Computed values

InNbO₂Te₂ (P2₁, No. 4) (-2% uniaxial strain along [001]) was studied in HSE06@PBE, where its theoretical band gap equals 1.04 eV.
Within HSE06@PBE, RbGaH4 (I-4m2) (+4.5% shear strain between [001] and [110]) is found to have a theoretical band gap of 4.95 eV.
N₈Si₃Zr₃ (R3̄m, No. 166) (+1.5% uniaxial strain along [11-20], other dimensions held) was studied in PBEsol, where its theoretical band gap equals 0.96 eV.
LuS₂Tl (R3̄m, No. 166) (+2% uniaxial strain along [0001], other dimensions held) was studied in PBE, where its theoretical band gap equals 1.12 eV.
Within HSE06@PBE, rutile-type ZrO2 (P42/mnm) (+1% biaxial strain in the (001) plane, other dimensions held) is found to have a theoretical band gap of 5.55 eV. When ZrO2 (phase not stated) is measured, the band gap is 5.8 eV (gate oxide).
Au₂F₆InSc (Fm3̄m, No. 225) was studied in LDA, where its theoretical band gap equals 0.00 eV.
GeSiO4 (P21212) (+1.2% biaxial strain in the (100) plane) was studied in HSE06@PBE, where its theoretical band gap equals 4.87 eV.
TiF2Cl2 (Cmmm) (-0.5% biaxial strain in the (010) plane) was studied in r2SCAN+D3(BJ), where its theoretical band gap equals 1.51 eV.
Within PW91, Ge₂HfSn (P4̄m2, No. 115) is found to have a theoretical band gap of 0.00 eV.
O₃SrTi (Amm2, No. 38) was studied in SCAN, where its theoretical band gap equals 2.26 eV. Measurements on O3SrTi (perovskite) find a band gap of 3.2 eV (approximate value).
ordered Ge₂.₅Si₀.₅N₄ (I4̄, No. 82) (-4.5% biaxial strain in the (100) plane, other dimensions held) was studied in HSE06@PBE, where its theoretical band gap equals 4.59 eV.
Within HSE06@PBE, ordered CdS₀.₅Se₀.₅ (P3m1, No. 156) (P3m1 order with 50% unlike pairs) is found to have a theoretical band gap of 1.61 eV.
Within HSEsol, BeInN (P2₁/c, No. 14) (on the lattice of LiBeN) is found to have a theoretical band gap of 0.00 eV.
Within HSE06@PBE, rutile GeO₂ (P4₂/mnm, No. 136) is found to have a theoretical band gap of 2.96 eV. When it is measured, the band gap is 4.6 eV (rutile, single crystal, spectroscopic ellipsometry).
Within PBE0@PBE, MgO₃Zn₂ (C2/m, No. 12) is found to have a theoretical band gap of 4.18 eV. In the lab, MgO3Zn2 (alloy, P63mc) shows a band gap of 3.99 eV (film, optical transmission).
Ga₆N₈SiZn (Pm, No. 6) was studied in PBEsol, where its theoretical band gap equals 1.64 eV.
O₄TiV (Cmmm, No. 65) (+0.75% biaxial strain in the (100) plane) was studied in PBE, where its theoretical band gap equals 0.00 eV.
Within revPBE, orthorhombic CaTiO3 (Pnma) (+1% biaxial strain in the (001) plane) is found to have a theoretical band gap of 2.34 eV. In the lab, unstrained CaTiO3 (orthorhombic, Pnma) shows a band gap of 3.6 eV.
Hf₂N₇Zr₅ (R3̄m, No. 166) (-0.75% biaxial strain in the (0001) plane) was studied in PBE, where its theoretical band gap equals 0.00 eV.
Within PBEsol, Co₃PdSi₈ (Cmmm, No. 65) (on the lattice of Co3NiSi8) is found to have a theoretical band gap of 0.00 eV.
Within PBE, GaNaSeTe (P4/mmm, No. 123) (on the lattice of CuGaSeTe) is found to have a theoretical band gap of 0.00 eV.
Within PBEsol, BiNbTe₄ (Imma, No. 74) (+1% biaxial strain in the (010) plane, other dimensions held) is found to have a theoretical band gap of 0.00 eV.
Within PBE, defect chalcopyrite In₂Se₄Zn is found to have a theoretical band gap of 0.99 eV. Measurements on it find a band gap of 1.82 eV (defect chalcopyrite, photoelectric).
Within PBE, AlBiO₃ (R3m, No. 160) is found to have a theoretical band gap of 2.54 eV.
Within optB88-vdW, TaWSe4 (P-6m2) (+1% uniaxial strain along [11-20]) is found to have a theoretical band gap of 0.00 eV.
hawleyite (CdS) was studied in PBE0, where its theoretical band gap equals 2.61 eV. Experiment gives CdS (F-43m) a band gap of 2.4 eV (sphalerite).
Within PBEsol, Co₅CuNi₂ (P3m1, No. 156) (on the lattice of Co5Ag2Cu) is found to have a theoretical band gap of 0.00 eV.
Within PBE0@PBE, monoclinic AlGaO₃ is found to have a theoretical band gap of 5.88 eV. Experiment gives AlGaO3 (alloy, R-3c) a band gap of 6.45 eV (film, XPS energy-loss onset).
Within PBE, PrNi2Si3 (P6/mmm) is found to have a theoretical band gap of 0.00 eV.
Mo₂Si₆V (Fmmm, No. 69) was studied in PBE, where its theoretical band gap equals 0.00 eV.
Within revPBE, Cu₂OSe (R3̄m, No. 166) is found to have a theoretical band gap of 0.00 eV.
Within HSE06@PBE, In2GaAlN4 (Pm) is found to have a theoretical band gap of 1.73 eV.